CoPdO2 delafossite was studied in vdW-DF-cx, where its formation energy per atom equals -0.95 eV/atom.
BaIn2O4 (space group No. 14) was studied in HSE06, where its formation energy per atom equals -1.94 eV/atom.
Ti2Ag (space group No. 139) was studied in revPBE, where its formation energy per atom equals -0.06 eV/atom. In experiments on it, the formation enthalpy is -6.901 kJ/mol (powder, direct synthesis calorimetry).
Within RPBE, NdN (space group Fm-3m) is found to have a formation energy per atom of -1.18 eV/atom. Experiment gives it a formation enthalpy of -327 kJ/mol (rock salt).
Pd2In3 (space group No. 164) was studied in PET-OMATPES (a learned potential that was trained on r2SCAN), at its own relaxed structure and not DFT's, where its formation energy per atom equals -0.55 eV/atom. Experimentally, Pd2In3 (P-3m1) has a formation enthalpy of -285 kJ/mol (at 300 K, by direct drop calorimetry).
cubic KTaO3 was studied in BLYP, where its formation energy per atom equals -2.80 eV/atom. As measured, it has a formation enthalpy of -1408 kJ/mol, or -2.919 eV/atom (perovskite, powder, calorimetry).
MgAl2O4 spinel was studied in r2SCAN, where its formation energy per atom equals -3.23 eV/atom. Measurements on it find a formation enthalpy of -2306.2 kJ/mol (298 K).
Cu2MnIn (space group Fm-3m) was studied in PBE, where its formation energy per atom equals 0.09 eV/atom.
AlB2-type NbB2 was studied in LDA, where its formation energy per atom equals -0.78 eV/atom. In experiments on it, the formation enthalpy is -251 kJ/mol, or -0.8673 eV/atom.
Within HSEsol, Bi2Ge3O9 (space group No. 176) is found to have a formation energy per atom of -1.60 eV/atom.
Within r2SCAN, corrected for spin-orbit coupling, AlB2-type UB2 is found to have a formation energy per atom of -0.63 eV/atom. As measured, it has a formation enthalpy of -164.43 kJ/mol (298 K).
Within r2SCAN, VAu2 (space group No. 63) is found to have a formation energy per atom of -0.17 eV/atom.
Ag2GeS3 (space group No. 36) was studied in optB86b-vdW, where its formation energy per atom equals -0.22 eV/atom. Experimentally, it has a formation enthalpy of -198 kJ/mol (298 K, EMF).
Na2In2SiS6 (space group No. 9) was studied in r2SCAN+rVV10, where its formation energy per atom equals -1.02 eV/atom.
Within optB88-vdW, orthoferrite SmFeO3 is found to have a formation energy per atom of -2.67 eV/atom. In the lab, SmFeO3 (Pnma) shows a formation enthalpy of -1367 kJ/mol (compiled experimental thermochemistry).
Within vdW-DF-cx, 9R-BaRuO3 (space group No. 166) is found to have a formation energy per atom of -1.97 eV/atom.